Calculated properties

MgHfSb (No. 129), (001) slab, 22.0 Å thick film by PBEsol+SOC => work function φ 3.8 eV
LuAu4 (No. 87) by BEEF-vdW => density of states within about 0.4 eV of the Fermi energy 0.268 states/eV per atom
USbAs (No. 129) by DFT-PBEsol => lattice parameter along the a axis 4.090 Å, length of lattice vector c 8.260 Å, mass density 10.45 g/cm^3, mean distance to the closest neighbouring atom 2.952 Å, mean separation ⟨d⟩ between arsenic and its 12 closest neighbors 3.155 Å [lab value: a = 4.152, c = 8.463 Å (diffraction), density = 9.9 g/cm³ (Cu2Sb type, X-ray density, X-ray diffraction)]
Mn6Al2GaB6 (No. 12) by DFT-r2SCAN (remark: doubtful: it includes the strain energy of another functional's geometry) => formation energy from the elements -0.3 eV atom⁻¹
Ba2AuCuAs2 (No. 187), (11-20) slab, 6.6 Å thick film by DFT-r2SCAN => electron affinity χ 3.3 eV
Zr2Sn3S7Se3 (P1), Ti substituting for Zr (next to 6 S), 1 in 4 by TASK => calculated largest gap near EF 1.334 eV, calculated gap between the highest occupied and lowest unoccupied levels 1.334 eV
Mg2BN2Br (No. 15), (010) slab, 9.9 Å thick film by DFT-PBEsol => electron affinity χ 2.9 eV
Zn2TiO4 (No. 227) by DFT-HSE06 => calculated largest gap near EF 5.098 eV, calculated gap between the highest occupied and lowest unoccupied levels 5.098 eV [lab value: optical gap = 3.44 eV (cubic inverse spinel, direct Tauc plot, phase assigned within multiphase powder, diffuse reflectance Tauc plot)]
AgAuCuSn, (010) film, about 9 Å thick (on the ordered crystal's own axes), with In for the outermost Ag by MGGAC => work function φ 4.3 eV
TlInF3 (I4/mmm) by DFT-r2SCAN => CBM effective mass 0.92 m0
AgCuIn2Te4 (No. 121) by DFT-HSE06 (remark: doubtful: it includes the strain energy of another functional's geometry) => formation energy from the elements -0.4 eV atom⁻¹
NiCu3 (No. 166), (11-20) slab, 6.2 Å thick film by DFT-r2SCAN => density of states within about 0.2 eV of the Fermi energy 0.650 states/eV per atom
Pt4Ag (No. 12), (110) slab, 7.8 Å thick film by vdW-DF-cx => density of states within about 0.2 eV of the Fermi energy 1.590 states/eV per atom
Mg5Sc6Al (Cmmm), Zn substituting for Mg (next to 6 Mg and 8 Sc), 1 in 15 by DFT-r2SCAN => lattice parameter along the a axis 5.011 Å, lattice constant b 15.05 Å, length of lattice vector c 7.051 Å, mean dopant-site bond length (CN = 14) 3.253 Å, ΔV/V (per-atom volumes) -1.377 %
Cd3Zn3STe5 (No. 1), V(Te)^{0} defect (site 5 of 5), 24-atom supercell, elemental reference states by r2SCAN+SOC (remark: doubtful: it includes the strain energy of another functional's geometry) => energy of formation 2.8 eV
MgZrSb (No. 139), (001) slab, 22.1 Å thick film by r2SCAN+SOC (remark: doubtful: it includes the strain energy of another functional's geometry) => specific surface energy 0.6 J/m^2
CuIn6Sb2 (No. 189), (10-10) slab, 20.4 Å thick film by DFT-r2SCAN => mean distance to the closest neighbouring atom 2.887 Å, slab thickness d between the centres of the outermost atoms 18.25 Å, closest atom–atom distance 2.773 Å
ZrW2O8 (No. 164) by DFT (LDA) (remark: doubtful: it includes the strain energy of another functional's geometry) => formation energy from the elements -2.7 eV atom⁻¹
CrRh2 (P63/mmc), (0001) surface, 19.1 Å film by SCAN+rVV10 => work function φ 4.6 eV
Cu2CoTi3S8 (No. 166) by optPBE-vdW => density of states within about 0.4 eV of the Fermi energy 0.470 states/eV per atom, spin polarisation of the electronic states near the Fermi level 15.74 %, maximum site-projected spin moment 0.357 μ_B
TiNi2Sn (No. 225), Hf(Ti) defect, 1 of 8 replaced by PET-MAD-S 1.6 (machine-learned potential) => ΔE_sub -0.1 eV
Ga2PSb (No. 12) by HISS => density of states within about 0.2 eV of the Fermi energy 0.350 states/eV per atom, Fermi velocity averaged over the Fermi surface 10.30 10⁵ m/s
Ti2TaGe6 (No. 21) by DFT-HSE06 => formation energy from the elements -0.4 eV atom⁻¹
W4Mo3C7 (No. 187) by DFT-PBEsol => bulk elastic modulus 393 GPa